Simulation summary

Within PBEsol, tetragonal ordered Hg₀.₂Mg₀.₈S in I-4, #82 is found to have a theoretical band-gap energy of 2.33 eV.
Within PBEsol, HfCoGe in Pnma (+4.5% biaxial strain in the (010) plane) is found to have a theoretical band-gap energy of 0.00 eV.
defect chalcopyrite cadmium aluminum selenide in I-4, #82 (+1.6% biaxial strain in the (001) plane, other dimensions held) was studied in HSE06@PBE, where its theoretical band-gap energy equals 2.83 eV. Experiment gives unstrained CdAl2Se4 (I-4) a band gap of 3.07 eV (single crystal, 85 K, transmittance and reflectance).
Within BLYP+D3(BJ), cubic perovskite strontium stannate is found to have a theoretical band-gap energy of 0.55 eV. Experimentally, SrSnO3 (orthorhombic perovskite, Pnma) has a band gap of 4.27 eV (indirect).
Within LDA (VWN), tetragonal UPd₂Si₂ in I4/mmm, #139 (+2.4% biaxial strain in the (001) plane) is found to have a theoretical band-gap energy of 0.00 eV. In the lab, unstrained UPd2Si2 (ThCr2Si2 type, I4/mmm) shows a band gap of 0 eV (a metal, no gap).
Within HSE06, rhombohedral ordered In₀.₂Al₀.₈P₀.₈As₀.₂ in R3m, #160 is found to have a theoretical band-gap energy of 1.93 eV.
hexagonal V₄ZnAlC₂ in P-6m2, #187 (+3% uniaxial strain along [1-100], other dimensions held) was studied in r2SCAN, where its theoretical band-gap energy equals 0.00 eV.
Within WC, Ti5Ge2Si3 in P2/m (at 4.5 GPa) is found to have a theoretical band-gap energy of 0.00 eV.
Within DSH, trigonal CsLiZrF₆ in P312, #149 (-3% biaxial strain in the (0001) plane) is found to have a theoretical band-gap energy of 12.92 eV.
Within r2SCAN, triclinic Ge₂Te₃ in P1, #1 is found to have a theoretical band-gap energy of 0.20 eV.
Within HSEsol, half-Heusler YNiBi in F-43m, #216 (+2% biaxial strain in the (001) plane, other dimensions held) is found to have a theoretical band-gap energy of 0.22 eV.
Within rVV10, triclinic C₆H₆N₂O₂Te in P-1, #2 (at 1 GPa) is found to have a theoretical band-gap energy of 1.90 eV.
Al5BNP3As2 in Pm was studied in PBEsol+D3(BJ), where its theoretical band-gap energy equals 0.00 eV.
monoclinic KAuCdS₂ in P2/c, #13 (+1% uniaxial strain along [100]) was studied in PBEsol, where its theoretical band-gap energy equals 1.96 eV.
Within PBEsol, Ni2PtAl3 in P3m1 (+1% biaxial strain in the (10-10) plane) is found to have a theoretical band-gap energy of 0.00 eV.
Within GW (G0W0 from PBEsol), tetragonal HfSnS₄ in P-4m2, #115 is found to have a theoretical band-gap energy of 1.98 eV.